Q: What does rev-vdW-DF2 give for AsO2 (Im-3m)?
A: The atomic volume is 11.8 Å³ per atom.
Experiment gives AsO2 (Pnma) a volume of 13.63 Å³/atom (diffraction).

Task: estimate the OFR2 result for La2ScSn2 (Immm, No. 71).
Answer: density of states within about 0.2 eV of the Fermi energy 0.934 states/eV per atom

Q: What does rVV10 give for C18H14O2S2 (P-1, No. 2) (under 1 GPa pressure)?
A: The atomic volume is 9.6 Å³ per atom.
When C18H14O2S2 (P-1) at ambient pressure is measured, the volume is 10.94 Å³/atom (293 K, diffraction).

Task: estimate the PBEsol result for V5W2Cr (I4/mmm, No. 139) (under 12 GPa pressure).
Answer: calculated E_gap 0.00 eV

Task: estimate the PBEsol+SOC result for BaVNiP2 (I-4m2, No. 119).
Answer: calculated E_gap 0.00 eV

Q: What does r²SCAN give for CaTa7O9 (P4/mmm, No. 123)?
A: The ρ is 11.34 g/cc, the average nearest-neighbor distance is 2.117 angstrom, the lattice constant a is 4.174 angstrom, the unit-cell edge length c is 12.20 angstrom and the mean bond length between the Ca site and its 12 nearest neighbours is 2.838 angstrom.

Task: estimate the MS-B86bl result for Lu4CSeS (Imma, No. 74) (remark: doubtful: it includes the strain energy of another functional's geometry).
Answer: E_form -1.09 eV per atom

Task: estimate the HSE06 result for FeV2S4 (C2/m, No. 12) (remark: doubtful: the cell isn't fully relaxed).
Answer: E_form -1.19 eV per atom

Task: estimate the GW (G0W0@PBEsol) result for ZrNb3O6 (R-3, No. 148).
Answer: calculated minimum direct band gap 2.057 eV

Task: estimate the r²SCAN result for B2 TiPd.
Answer: atomic volume 15.7 Å³ per atom
Experimentally, it has a volume of 16.08 Å³/atom (diffraction).

Task: estimate the PBEsol result for V4IrNi3 (R-3m, No. 166) (under 6 GPa pressure).
Answer: magnetic moment 0.13 μB per atom

Task: estimate the r²SCAN result for Aurivillius-phase BaBi2Ta2O9 (I4/mmm, No. 139).
Answer: atomic volume 13.8 Å³ per atom
As measured, it has a volume of 14.09 Å³/atom (diffraction).